Simulation summary

In experiments on Rh (Fm-3m), the volume is 13.75 Å³/atom (diffraction). hexagonal close-packed rhodium was studied in DFT-PBEsol, where its volume equals 13.7 Å³/atom.